DFT results

alpha-Ni2SiO4 | r2SCAN+U | volume 10.2 Å3/atom [experiment: volume 10.11 Å³/atom (diffraction)]
L10 PdAg (P4/mmm) | r2SCAN+rVV10 | enthalpy of formation -0.06 eV per atom
Zn16SiTe15 (I-43m) | r2SCANh | volume 28.0 Å3/atom
TbCu2Tl (Fm-3m) | DFT-PBEsol (remark: 4f levels left out) | calculated energy band gap 0.00 eV
ScAl3Te6 (P-31c) | G0W0 with spin-orbit coupling | calculated energy band gap 2.57 eV
Ti3VO6 (Pc) | DFT (r2SCAN) | bulk modulus K 222 GPa
KZr3O2N2(0001) slab (R-3m) | DFT (r2SCAN) | work function 2.76 eV
BaLa2Te4(110) slab (I-42d) | r2SCAN+rVV10 | surface energy σ 0.66 J/m^2